Computed values

We ran DFT-HSE06 on K$_2$PdHg$_2$Cl$_8$ in C2/m (remark: doubtful) and found that its electron effective mass is 1.62 m_e.
We ran r2SCAN+D3(BJ) on TaNb2Se6H3 in Cm (Cm order with 67% unlike pairs) and found that its volume per atom is 16.8 Å^3/atom.
When Cd$_2$Hg$_4$S$_5$Se in P3m1 is calculated with PET-OMat-S (machine-learned potential), the volume per atom is 27.3 Å^3/atom.
We ran DFT-r2SCAN on WMo$_8$ in I4/mmm and found that its unit-cell edge length a is 9.458 Å, its c-axis lattice parameter is 3.154 Å, its ρ is 11.20 g/cm^3 and its mean NN distance is 2.730 Å.
We ran PET-OMat-S (machine-learned potential) on Co3AgRu3 in I4mm and found that its minimum optical phonon frequency ω$_{min}$ at the Γ point (imaginary modes negative) is 68.47 1/cm.
When MnFe$_5$Ni$_2$ in P4/mmm is calculated with PET-OMat-S (machine-learned potential), the volume per atom is 11.4 Å^3/atom.
When TaTiNb5Pd in Immm (+2.4% uniaxial strain along [100], other dimensions held) is calculated with DFT-r2SCAN, the theoretical bandgap energy is 0.00 eV.
We ran DFT-PBEsol on Co$_4$Si in I4/m (magnetic moments reversed on every other (001) plane) and found that its total magnetic moment per atom is 0.00 μ_B/atom.
We ran vdW-DF on FeCoPtNi in Pmmm (+1.5% strain applied along the [010] axis) and found that its total magnetic moment per atom is 1.38 μ_B/atom. As measured, unstrained Fe0.25Co0.25Ni0.25Pt0.25 (alloy, Fm-3m) has a saturation moment per atom of 1.456 μB (50 K, isothermal magnetization curve).
When MgCdSSe in R3m (-0.75% strain applied along the [0001] axis) is calculated with DD-r2SCANH, the theoretical bandgap energy is 2.91 eV.
We ran DFT-PBEsol on ZnTlN$_3$O$_6$ in R3 (cell parameters taken from CdTlN$_3$O$_6$) (remark: doubtful) and found that its electron effective mass is 4.18 m_e.
We ran PET-OMAD-S (machine-learned potential) on Mo$_2$Ti$_2$S$_3$Te$_5$ in P3m1 (remark: doubtful: it includes the strain energy of another functional's geometry) and found that its ΔH$_f$ is -0.63 eV/atom.
When LiVSe$_2$ in R3m (under biaxial strain of +1.5% in the (0001) plane) is calculated with DFT (LDA), the volume per atom is 16.2 Å^3/atom.
We ran GFN1-xTB (tight binding) on In$_4$GaN$_5$ in I-4 (under biaxial strain of +2.4% in the (001) plane) and found that its E$_{strained}$ − E$_{unstrained}$ is 6.136 meV/atom and its mean in-plane normal stress in the tension-positive convention is 2.499 GPa.
When PrSCl in P4/nmm is calculated with LC-ωPBE, the theoretical bandgap energy is 6.50 eV.
When layered LiCrO2 in R-3m (spins alternating (0001) planes) is calculated with DFT-r2SCAN, the total magnetic moment per atom is 0.00 μ_B/atom.
We ran DFT-PBEsol on Ta$_2$RuCo in P4/mmm (under 8 GPa) and found that its total magnetic moment per atom is 0.00 μ_B/atom.
When HgBr in I4/mmm (cell parameters taken from HgCl) is calculated with HSE06+D3, the electron effective mass is 0.29 m_e.
We ran DFT (LDA) on Kr in Im-3m (under 2 GPa) and found that its volume per atom is 32.5 Å^3/atom.
We ran DFT-PBEsol on GdVO4 in I41/amd (+1.5% uniaxial strain along [110]) and found that its volume per atom is 13.6 Å^3/atom. When unstrained GdVO4 (I41/amd) is measured, the volume is 13.63 Å³/atom (diffraction).
When CsAlS2 in C2/c (-1.5% uniaxial strain along [010]) is calculated with PBE0-1/3, the theoretical minimum direct band gap is 5.843 eV.
When La$_2$FeCoO$_6$ in R-3 (-0.75% strain applied along the [0001] axis) is calculated with B3PW91, the theoretical bandgap energy is 3.04 eV.
We ran rev-vdW-DF2 on SiSeS in Pbcm (Pbcm order with 67% unlike pairs) and found that its ΔH$_f$ is -0.55 eV/atom.
We ran DFT-r2SCAN on C$_6$H$_{10}$N$_4$O in P-1 and found that its theoretical bandgap energy is 4.24 eV.